First-principles data

According to PET-OMat-S (machine-learned potential), Pb2SnS3 (P-3m1) has an atomic volume of 26.3 A^3/atom.
According to PET-OMat-S (machine-learned potential), Ru2CoNiSi8 (R3m) has a formation energy of -0.35 eV atom⁻¹.
At the optB88-vdW level, Hf2WVO8 (Cmmm) shows a density of electronic states g(E) within roughly 0.4 eV on either side of the Fermi level of 0.479 states/eV per atom, a spin polarization near the Fermi level of 51.53 % and a largest single-site spin moment (m_max) of 2.232 Bohr magnetons.
According to LAK, hexagonal close-packed Ir (under biaxial strain of -1% in the (0001) plane) has an atomic volume of 14.5 A^3/atom. In the lab, unstrained Ir (Fm-3m) shows a volume of 14.15 Å³/atom (diffraction).
According to SCAN, NbAs (I41md) (-2% biaxial strain in the (110) plane) has an E_strain of 17.32 meV/atom and an average in-plane stress (tensile positive) of -8.697 GPa.
According to PBEsol, Ti3MoCN3 (Amm2) (-3% biaxial strain in the (001) plane, other dimensions held) has a mean nearest-neighbor separation of 2.035 angstrom, a shortest Mo–neighbor distance in the first coordination shell of 2.062 angstrom and a distance from Mo to its farthest first-shell neighbor of 2.249 angstrom.
At the MACE-MPA-0 (machine-learned potential) level, Al2Sc3N5 (C2/m) (remark: without LO-TO splitting) shows a maximum zone-center phonon frequency (no LO-TO splitting) of 597 cm-1.
At the PBE level, PbZn5S6 (P3m1) shows an electron band mass of 0.82 m0.
At the PBE level, ZrO2 (P42/nmc) (under biaxial strain of +3.6% in the (001) plane, other dimensions fixed) shows a computed band gap of 3.43 eV. In experiments on unstrained ZrO2 (tetragonal, P42/nmc), the band gap is 5.8 eV.
At the PBEsol level, Fe3PdPtNi (P4mm) (on the lattice of Fe3CoPtNi) shows a computed band gap of 0.00 eV.
At the LDA level, MgZnSe2 (P3m1) shows an electron band mass of 0.13 m0.
According to PBE, KScBr4 (Cmmm) has a hole eff. mass (directional harmonic avg.) of 2.679 m0.
At the GFN1-xTB (tight binding) level, a sheet of CuI shows a hole eff. mass (directional harmonic avg.) of 1.849 m0.
At the revPBE+D3(BJ) level, a sheet of SiS2 shows an ionization potential of 5.24 eV.
According to PBE, La2PbHfO6 (R-3) (at a pressure of 2 GPa) has a volumetric change of -2.212 %.
According to PBEsol, TaWB4 (P-6m2) has a density of electronic states g(E) within roughly 0.4 eV on either side of the Fermi level of 0.228 states/eV per atom.
According to PBE, wurtzite InSb (P63mc) (under biaxial strain of -0.8% in the (0001) plane) has a lowest q = 0 optical phonon frequency ν_opt (minus sign if imaginary) of 26.38 cm-1.
According to PBEsol, Ta3Nb (Fm-3m) has a lowest q = 0 optical phonon frequency ν_opt (minus sign if imaginary) of 128.2 cm-1.
According to MACE-MPA-0 (machine-learned potential), RbKAs2F12 (P-1) (under biaxial strain of +0.8% in the (001) plane) has an atomic volume of 16.8 A^3/atom.
At the optB88-vdW level, Sn2PtS4Se2 (P3m1) shows an atomic volume of 23.1 A^3/atom.
At the HSE06@PBE level, CaF2 (Fm-3m) (under biaxial strain of -1.2% in the (001) plane) shows a computed band gap of 9.57 eV. In experiments on unstrained CaF2 (Fm-3m), the band gap is 11.92 eV.
At the PBEsol level, GeSi3 (Pmn21) (under biaxial strain of -0.75% in the (001) plane) shows a hole eff. mass (directional harmonic avg.) of 0.186 m0, an E_strain of 1.221 meV/atom and an average in-plane stress (tensile positive) of -1.232 GPa.
At the GW (G₀W₀@PBE) level, CuAlCl4 (Cmmm) (at 6 GPa) shows a computed E_g^dir of 3.159 eV. In the lab, CuAlCl4 (P-42c) at ambient pressure shows an optical gap of 4.39 eV (powder, diffuse reflectance).
According to PBEsol+D3(BJ), 4H-SiC (input structure in space group P63mc) has a VRH shear modulus G of 186.9 GPa, a modulus of elasticity (Hill average) of 439.1 GPa, an elastic stiffness coefficient c11 of 501.0 GPa, an elastic stiffness coefficient c12 of 117.5 GPa and an elastic stiffness coefficient c13 of 57.53 GPa. Experiment gives it a Young's modulus of 480 GPa (4H, single crystal, 298 K, p-type layer, doubly-clamped beams, resonant beam frequency), a C11 of 502 GPa (hexagonal (4H, 6H), single crystal, one value given for both 4H and 6H), a C12 of 95 GPa (hexagonal (4H, 6H), single crystal, one value given for both 4H and 6H) and a C13 of 52 GPa (4H, 300 K). Experiment gives SiC (phase not stated) a shear modulus of 190 GPa (ceramic).